Calculated properties

Crystal  Space group  Case  Method  Remark  Result  observed
MoNbTiSi  P4mm, no. 99  -  HSE06  -  DOS within ~0.2 eV of EF 0.596 states/eV per atom; mean Fermi velocity ⟨vF⟩ 3.842 10⁵ m/s; GH 90.94 GPa; isotropic Young's modulus in the Voigt–Reuss–Hill (VRH) scheme 236.4 GPa; stiffness matrix element C11 289.0 GPa; stiffness matrix element C12 164.4 GPa  -
Ru2WNbTa2  Cmmm, no. 65  external pressure of 15 GPa  HSE06  -  lowest zone-center optical phonon frequency (negative if imaginary) 111.8 cm⁻¹  -
In6AgBa  P4/mmm, no. 123  -  PBEsol  -  electron-phonon resistivity at 300 K 23.2 μΩ cm  -
Sr2HfS4  Pbam  -  RS-DDH+SOC  -  theoretical energy gap 2.73 eV  -
SnRuCa  P4/nmm, no. 129  -  BEEF-vdW  -  theoretical energy gap 0.00 eV  -
Ti4Ni4In2BiSb  I-4  -0.5% biaxial strain in the (001) plane  r²SCAN  -  lowest zone-center optical phonon frequency (negative if imaginary) 91.03 cm⁻¹  -
MgY3O  Pm-3m  on the lattice of MgLa3O  PBEsol  -  DOS within ~0.2 eV of EF 0.635 states/eV per atom  -
YScN2  P3m1  -  PBEsol  -  theoretical energy gap 0.00 eV  -
W2TaB6  R-3m, no. 166  uniaxial [11-20] strain of -1.5%, laterally clamped  LDA  -  theoretical energy gap 0.00 eV  -
LaBa3O4  C2/m, no. 12  -1.5% equibiaxial strain in (001)  HISS  -  V/N 19.3 A^3/atom  -
Zn2AuHf  Immm, no. 71  -  PET-OMat-S (machine-learned potential)  -  V/N 16.7 A^3/atom  -
Ti3RhCo2  P4/mmm  -  MGGAC  doubtful  net magnetization 0.43 μB per atom  -
InTaS2  P-6m2, no. 187  uniaxial strain ε = +1.2% along [0001]  WC  -  DOS within ~0.2 eV of EF 0.338 states/eV per atom; mean Fermi velocity ⟨vF⟩ 5.123 10⁵ m/s; strain energy 1.397 meV/atom; applied uniaxial stress (σ > 0 for tension) 1.477 GPa  -
Li2TeS3  Cc  -  r²SCAN  doubtful: it relaxed to a cell whose proportions differ from the given one's by over 8%  bulk elastic modulus 15 GPa  -
ZnPb4S5  I4, no. 79  using the Pb4CdS5 cell parameters  optB86b-vdW  -  theoretical energy gap 1.17 eV  -
Sc2Se3  R-3m, no. 166  -  rev-vdW-DF2  -  stiffness matrix element C13 12.70 GPa; stiffness matrix element C33 45.07 GPa; stiffness matrix element C44 10.55 GPa; ν_VRH 0.252  -
LaPdInGa2  I-4m2  -  SevenNet-l3i5 (machine-learned potential)  -  bulk elastic modulus 81 GPa  -
Fe2Pt5Mn  I4/mmm, no. 139  -  BEEF-vdW  not the ground state  V/N 15.0 A^3/atom  -
CrVCoSi  F-43m  -  r²SCAN  -  GH 138.2 GPa; isotropic Young's modulus in the Voigt–Reuss–Hill (VRH) scheme 350.7 GPa; stiffness matrix element C11 441.2 GPa; stiffness matrix element C12 158.8 GPa; stiffness matrix element C44 136.2 GPa; ν_VRH 0.269  -
PtCuCaSi2  I-4m2, no. 119  +1.2% equibiaxial strain in (001)  HSE06  -  theoretical energy gap 0.00 eV  -
reidite-type HfSiO4  -  +1.2% equibiaxial strain in (110)  r²SCAN  without LO-TO splitting  highest phonon wavenumber at q = 0 (without LO–TO splitting) 894 cm⁻¹  unstrained HfSiO4 (I41/amd): highest zone-centre phonon = 1018 cm⁻¹ (Raman spectroscopy)
AlCa3AsO3  P63/mmc, no. 194  -  r2SCAN+D4  without LO-TO splitting  highest phonon wavenumber at q = 0 (without LO–TO splitting) 992 cm⁻¹  -
Ag3In2Sr  P6/mmm, no. 191  -  PBEsol  -  DOS within ~0.2 eV of EF 0.444 states/eV per atom; GH 26.80 GPa; isotropic Young's modulus in the Voigt–Reuss–Hill (VRH) scheme 70.59 GPa; stiffness matrix element C11 87.65 GPa; stiffness matrix element C12 45.39 GPa; stiffness matrix element C13 47.84 GPa  -
fluorite-type CoSi2  -  -  SCAN  -  E_form -0.42 eV atom⁻¹  formation enthalpy = -24.6 kcal/mol (298 K)
MnAgO2  C2/m, no. 12  -1% equibiaxial strain in (100)  HSE06  not the ground state  largest local magnetic moment (spin contribution) 3.506 μ_B; strain energy 1.774 meV/atom; ⟨σ∥⟩ (tension positive) -2.201 GPa  -
LiSr2NTe  P4/mmm  -  PBEsol  -  stiffness matrix element C44 38.42 GPa; ν_VRH 0.200; longitudinal sound velocity vl (polycrystalline) 4.635 km/s; vt (polycrystal) 2.839 km/s; θD from the mean sound velocity 328.0 K  -
Ga2Ir  Fm-3m, no. 225  -  PBEsol  -  stiffness matrix element C44 34.75 GPa; ν_VRH 0.413; longitudinal sound velocity vl (polycrystalline) 4.171 km/s; vt (polycrystal) 1.605 km/s; θD from the mean sound velocity 211.4 K  -
PdCu  P3m1, no. 156  using the RhPd cell parameters  rev-vdW-DF2  -  DOS within ~0.2 eV of EF 0.656 states/eV per atom; mean Fermi velocity ⟨vF⟩ 4.987 10⁵ m/s  -
α-Ge3N4  -  -  HSE06  -  theoretical energy gap 3.81 eV  -
dolomite-type MgSrC2O6  -  -1% equibiaxial strain in (0001)  r2SCAN+D3(BJ)  -  static k value 8.7  -
PbSnSi  Imm2, no. 44  using the SnGeSi cell parameters  HSE12s  -  DOS within ~0.2 eV of EF 0.089 states/eV per atom  -
Al3RhIr2  Cmmm, no. 65  -  r²SCAN  doubtful: the average over energy may be far from the value at the Fermi level itself, and can even change the other way  DOS within ~0.2 eV of EF 0.292 states/eV per atom  -